Formula & Space group & System & Theory & Remark & Result & experiment \\
\hline
HfAl & - & (11$\bar{2}$0)-oriented film, about 8 Å thick, with Mn for the outermost Al & DFT-PBE & doubtful & DOS within ~0.2 eV of E$_F$ 1.052 states/eV per atom & - \\
NiAs-type NiBi & P63/mmc & - & DFT-PBE & - & DOS within ~0.2 eV of E$_F$ 0.624 states/eV per atom; mean Fermi speed 6.330 10⁵ m/s & - \\
VNbN2 & P3m1 & - & DFT-PBE & - & DOS within ~0.2 eV of E$_F$ 0.555 states/eV per atom; mean Fermi speed 2.634 10⁵ m/s & - \\
PtSn$_4$ & Ccce, No. 68 & - & DFT-r2SCAN & - & DOS within ~0.2 eV of E$_F$ 0.273 states/eV per atom & - \\
Nb$_3$Mo$_4$(001) surface & C2/m, No. 12 & 7.1 Å film & DFT (LDA) & - & DOS within ~0.2 eV of E$_F$ 1.048 states/eV per atom & - \\
PdNiGeSi & - & (010)-oriented film, about 12 Å thick (on the ordered crystal's own axes), with Pt for the outermost Ge & DFT-PBE & - & DOS within ~0.2 eV of E$_F$ 0.501 states/eV per atom & - \\
Pt$_2$GaSb(100) surface & Pmn2$_1$, No. 31 & 5.7 Å film & DFT-PBE & - & DOS within ~0.2 eV of E$_F$ 0.570 states/eV per atom & - \\
MnPdTe$_2$(10$\bar{1}$0) surface & P$\bar{3}$m1, No. 164 & 3.6 Å film & DFT (LDA) & - & DOS within ~0.2 eV of E$_F$ 0.656 states/eV per atom; spin polarization around the Fermi energy -22.76 %; maximum atom-resolved spin moment 3.943 μB & - \\
rutile WO2 & P42/mnm & (001) surface, 5.4 Å film & DFT-PBE & - & DOS within ~0.2 eV of E$_F$ 0.178 states/eV per atom & - \\
Ta$_2$VC$_3$(001) surface & Immm, No. 71 & 4.6 Å film & DFT-PBE & - & DOS within ~0.2 eV of E$_F$ 0.714 states/eV per atom & - \\
hexagonal close-packed ruthenium(0001) surface & - & 17.0 Å film & DFT-PBEsol & - & DOS within ~0.2 eV of E$_F$ 0.967 states/eV per atom & - \\
WGeSi(100) surface & I4mm, No. 107 & 8.2 Å film & RPBE & - & DOS within ~0.2 eV of E$_F$ 0.551 states/eV per atom & - \\
Pt2GeSi & Pmn21 & (100) surface, 5.4 Å film & DFT (LDA) & - & DOS within ~0.2 eV of E$_F$ 0.429 states/eV per atom & - \\
Fe$_2$CoPd(110) surface & P4/mmm, No. 123 & 5.8 Å film & DFT-PBE & - & DOS within ~0.2 eV of E$_F$ 0.697 states/eV per atom; spin polarization around the Fermi energy -59.22 % & - \\
CoAgAl(11$\bar{2}$0) surface & P3m1, No. 156 & 5.6 Å film & DFT-PBEsol & - & DOS within ~0.2 eV of E$_F$ 0.964 states/eV per atom; spin polarization around the Fermi energy -59.30 %; maximum atom-resolved spin moment 1.556 μB & - \\
D019 Mg$_3$Sn(0001) surface & - & 10.4 Å film & DFT-PBEsol & doubtful & DOS within ~0.2 eV of E$_F$ 0.366 states/eV per atom & - \\
La$_2$Co$_3$ & Cmce, No. 64 & - & DFT-PBEsol & - & DOS within ~0.2 eV of E$_F$ 0.902 states/eV per atom; spin polarization around the Fermi energy -28.30 %; maximum atom-resolved spin moment 0.780 μB & ordered moment = 0.35 μB (powder, for Co, neutron diffraction) \\
Th$_2$Ag & - & (101)-oriented film, about 9 Å thick, with Au for the outermost Ag & DFT-PBEsol & - & DOS within ~0.2 eV of E$_F$ 1.341 states/eV per atom & - \\
CaAu$_2$Cd & - & (110)-oriented film, about 7 Å thick, with Mg for the outermost Ca & DFT-PBEsol & doubtful & DOS within ~0.2 eV of E$_F$ 0.357 states/eV per atom & - \\
L10 NiCu & P4/mmm, No. 123 & - & DFT-PBEsol & doubtful & DOS within ~0.2 eV of E$_F$ 1.096 states/eV per atom & - \\
Ti$_2$Mo$_3$(100) surface & C2/m, No. 12 & 19.0 Å film & DFT (LDA) & - & DOS within ~0.2 eV of E$_F$ 1.080 states/eV per atom & - \\
PtNiGeSi(010) surface & P2$_1$/m, No. 11 & 7.1 Å film & r2SCAN+rVV10 & - & DOS within ~0.2 eV of E$_F$ 0.509 states/eV per atom & - \\
CoAl$_6$(100) surface & C2/m, No. 12 & 8.6 Å film & DFT-r2SCAN & - & DOS within ~0.2 eV of E$_F$ 0.438 states/eV per atom & - \\
NiCuAl$_2$ & Cm, No. 8 & - & BLYP & - & DOS within ~0.2 eV of E$_F$ 0.237 states/eV per atom; mean Fermi speed 8.302 10⁵ m/s & - \\